Calculated properties

SOGGA predicts that HfNi [P4/nmm] has a density of states within about 0.2 eV of the Fermi level of 1.149 states/eV per atom and a mean Fermi velocity of 2.008 10⁵ m/s. rev-vdW-DF2 gives β-MoB [Cmcm] (biaxial ε_∥ = -0.8%, (001) plane) a density of states within about 0.2 eV of the Fermi level of 0.441 states/eV per atom, a mean Fermi velocity of 5.910 10⁵ m/s, an energy relative to the unstrained cell of 2.594 meV/atom and a mean in-plane stress, positive in tension of -4.894 GPa. HSEsol predicts that NiGaO3 [P63/mmc] has a density of states within about 0.2 eV of the Fermi level of 0.140 states/eV per atom, a spin polarisation near the Fermi level of 100 % and a largest spin moment on one atom of 1.234 μB. HSE06 gives YScAuAg [P4mm] a density of states within about 0.2 eV of the Fermi level of 0.554 states/eV per atom and a mean Fermi velocity of 5.622 10⁵ m/s. r2SCAN gives Nb [Im-3m] (-0.75% uniaxial strain along [001]) a density of states within about 0.2 eV of the Fermi level of 1.468 states/eV per atom, a mean Fermi velocity of 5.781 10⁵ m/s, a Drude plasma energy (mean over directions) of 9.286 eV, a Drude plasma energy (in the basal plane) of 9.260 eV, a Drude plasma energy (along c) of 9.338 eV and a resistivity times mean free path, ρλ (mean over directions) of 3.961 10⁻¹⁶ Ω m². In experiments on unstrained Nb (Im-3m), the plasma energy is 7.91 eV (from infrared Drude fit, optical), the plasma energy is 7.21 eV (from infrared Drude fit, optical) and the product of resistivity and mean free path is 3.7 10⁻¹⁶ Ω m² (the empirical constant of Goodman and Kuhn). r2SCAN predicts that Ba2MnZn2As2O2 [I4/mmm] (biaxial ε_∥ = +0.5%, (001) plane) has a density of states within about 0.2 eV of the Fermi level of 0.051 states/eV per atom, a spin polarisation near the Fermi level of 45.47 %, a largest spin moment on one atom of 4.190 μB, an energy relative to the unstrained cell of 0.500 meV/atom and a mean in-plane stress, positive in tension of 0.824 GPa. PBEsol gives ZrMoN [P4/nmm] (under 8 GPa) a density of states within about 0.2 eV of the Fermi level of 0.412 states/eV per atom. PBEsol gives GaB2NSb2 [P3m1] a density of states within about 0.2 eV of the Fermi level of 0.086 states/eV per atom, a shear modulus (Hill average) of 68.11 GPa, a Young's modulus (Hill average) of 167.7 GPa, an elastic constant C11 of 205.3 GPa, an elastic constant C12 of 62.40 GPa and an elastic constant C13 of 38.68 GPa. vdW-DF3-opt2 predicts that CoInSi [P21/m] has a density of states within about 0.2 eV of the Fermi level of 0.531 states/eV per atom. r²SCAN+rVV10 gives Ca2La2Ir [P4/mmm] a density of states within about 0.2 eV of the Fermi level of 0.764 states/eV per atom. r2SCAN predicts that Sc6O [P-31m] has a density of states within about 0.2 eV of the Fermi level of 1.438 states/eV per atom. HSE06 predicts that BaCaCuAl [R3m] (with the lattice vectors of BaCaCuGa) has a density of states within about 0.2 eV of the Fermi level of 0.661 states/eV per atom and a mean Fermi velocity of 3.843 10⁵ m/s. r²SCAN+SOC predicts that BaAuSi [P63/mmc] has a density of states within about 0.2 eV of the Fermi level of 0.700 states/eV per atom. r²SCAN+rVV10 predicts that CsNaCrCl6 [P312] (remark: doubtful: the run may have ended in a false, metastable or unconverged electronic or spin state) has a density of states within about 0.2 eV of the Fermi level of 0.854 states/eV per atom and a spin polarisation near the Fermi level of 90.19 %. HSE06 predicts that Mo4Cu [I4/m] has a density of states within about 0.2 eV of the Fermi level of 0.647 states/eV per atom. r2SCAN gives Sn5C3 [R3m] a density of states within about 0.2 eV of the Fermi level of 0.194 states/eV per atom. HSE06 gives Nb3B4 [Immm] a density of states within about 0.2 eV of the Fermi level of 0.238 states/eV per atom. HSE06 predicts that ordered In0.6Ga0.4Bi [R3m] (with the lattice vectors of In3Ga2Sb5) has a density of states within about 0.2 eV of the Fermi level of 0.034 states/eV per atom. PBEsol predicts that kotulskite (PdTe) [P63/mmc] (biaxial ε_∥ = -0.5%, (0001) plane) has a density of states within about 0.2 eV of the Fermi level of 0.506 states/eV per atom, a mean Fermi velocity of 5.903 10⁵ m/s, an energy relative to the unstrained cell of 0.621 meV/atom and a mean in-plane stress, positive in tension of -0.905 GPa. LDA predicts that TiNbAl [P63/mmc] (+1.2% shear strain between [11-20] and [1-100]) has a density of states within about 0.2 eV of the Fermi level of 0.481 states/eV per atom. r²SCAN+rVV10 predicts that MnGe [P6/mmm] (with the lattice vectors of MnSn) has a density of states within about 0.2 eV of the Fermi level of 0.738 states/eV per atom, a spin polarisation near the Fermi level of -35.07 % and a largest spin moment on one atom of 3.673 μB. Experiment gives MnGe (P213) an ordered moment of 1.81 μB (for Mn, in a model of a helix of constant moment, at 1.8 K, by neutron diffraction, on a powder). HSE06 predicts that Cr3N [P6322] has a density of states within about 0.2 eV of the Fermi level of 0.623 states/eV per atom. r2SCAN gives Sc4SnC2Sb [P-6m2] a density of states within about 0.2 eV of the Fermi level of 0.343 states/eV per atom. HSE06 predicts that RuCu8 [I4/mmm] (under 9 GPa) has a density of states within about 0.2 eV of the Fermi level of 0.380 states/eV per atom.